DFT results

Compound  Symmetry  System  Functional  Remark  Result  experiment
L10 CoFe  P4/mmm  -  HSE06 hybrid DFT  -  net spin moment 2.49 μB/atom  CoFe (CuZn type, Pm-3m): saturation moment per atom 2.35 μB (0 K, ordered state)
CuGeTe  Pmn21  -  HSE06 hybrid DFT  -  density of electronic states g(E) within roughly 0.2 eV on either side of the Fermi level 0.360 states/eV per atom  -
MgTaPt6  Cmmm  -  DFT (PBEsol)  -  mean atomic volume 15.3 Å^3/atom  -
LaBr2  R3m  +2.4% biaxial strain in the (0001) plane  DFT-LDA  -  ⟨vF⟩ 0.981 10⁵ m/s  -
trigonal In₂Ni₂Co  P3m1  -  PET-OMat-S (machine-learned potential)  -  elastic stiffness constant C44 47.77 GPa; isotropic Poisson ratio (VRH) 0.383; longitudinal sound velocity vl (polycrystalline) 4.096 km s⁻¹; aggregate shear-wave velocity VS 1.782 km s⁻¹; θD^el 237.8 K  -
orthorhombic IrTaHf₂O₈  Cmm2  -  PET-MAD-S 1.6 (machine-learned potential)  without LO-TO splitting  highest optical phonon frequency at Γ 794 cm⁻¹  -
HfZrIn  P4/nmm  -  MACE-MPA-0 (machine-learned potential)  -  elastic stiffness constant C44 15.90 GPa; isotropic Poisson ratio (VRH) 0.367; longitudinal sound velocity vl (polycrystalline) 3.812 km s⁻¹; aggregate shear-wave velocity VS 1.746 km s⁻¹; θD^el 205.1 K  -
rhombohedral BeK₂Rb₂P₂  R-3m  -  HSE06 hybrid DFT  -  formation energy -0.41 eV/atom  -
Al7NP3As3  R3m  -  GFN1-xTB (tight binding)  -  mean atomic volume 20.2 Å^3/atom  -
rutile SnO2  P42/mnm  +0.75% biaxial strain in the (100) plane  GW (G0W0 from PBEsol)  -  computed Eg 2.42 eV  unstrained SnO2 (rutile, P42/mnm): band gap 3.8 eV (powder, UV-vis-NIR diffuse reflectance)
BaPtSe  P63/mmc  -  DFT (PBEsol)  -  polycrystalline shear modulus in the Voigt-Reuss-Hill approximation 29.08 GPa; VRH-averaged elastic modulus E 76.94 GPa; elastic stiffness constant C11 130.9 GPa; elastic stiffness constant C12 80.32 GPa; elastic stiffness constant C13 42.12 GPa; elastic stiffness constant C33 89.65 GPa  -
Cu3PTe4  P-43m  -  r2SCAN meta-GGA  -  mean atomic volume 25.7 Å^3/atom  -
InP (indium monophosphide)  -  -  CHGNet 0.3.0 (machine-learned potential)  without LO-TO splitting  highest optical phonon frequency at Γ 192 cm⁻¹  highest zone-centre phonon 302 cm⁻¹ (zinc blende, confocal micro-Raman)
tetragonal Zr₂As  I4/mmm  -  DFT-LDA  -  density of electronic states g(E) within roughly 0.2 eV on either side of the Fermi level 0.620 states/eV per atom  -
orthorhombic PbNa₂Br₄  Cmmm  -  r2SCAN meta-GGA  -  electron effective mass m* 0.57 m_0  -
PbZnS2  R-3m  -  DFT (PBEsol)  -  incompressibility 76 GPa  -
Sc3AlAsS3  Immm  -  r2SCAN meta-GGA  -  Al–neighbour distance averaged over the 6 closest atoms 2.623 angstrom  -
tetragonal CuNi₂Mo  P4/mmm  -  MS-B86bl  doubtful  ⟨vF⟩ 3.561 10⁵ m/s  -
TaNb3C3  R3m  -  DFT (PBEsol)  doubtful: the average over energy may be far from the value at the Fermi level itself, and can even change the other way  density of electronic states g(E) within roughly 0.2 eV on either side of the Fermi level 0.382 states/eV per atom  -
B2 VRu  Pm-3m  +3% biaxial strain in the (110) plane, other dimensions held  r2SCAN meta-GGA  -  average nearest-neighbor distance ⟨dNN⟩ 2.612 angstrom; shortest Ru–neighbor distance in the first coordination shell 2.612 angstrom; maximum first-shell Ru–neighbour separation r_max 2.664 angstrom  -
rhombohedral AlGa₅InP₇  R3m  -  PET-MAD-S 1.6 (machine-learned potential)  without LO-TO splitting  highest optical phonon frequency at Γ 457 cm⁻¹  -
orthorhombic Zn₂Sr  Cmmm  -  DFT (PBEsol)  doubtful: the cell's symmetry or starting geometry may have kept it from a lower structure  mean atomic volume 24.1 Å^3/atom  Zn2Sr (Imma): volume 24.28 Å³/atom (diffraction)
monoclinic PS  C2/c  at p = 3 GPa  DFT-LDA  -  computed lowest direct band-gap energy E_dir 1.206 eV  -
cubic Au₂Sr  Fd-3m  -  optPBE-vdW  -  formation energy -0.64 eV/atom  -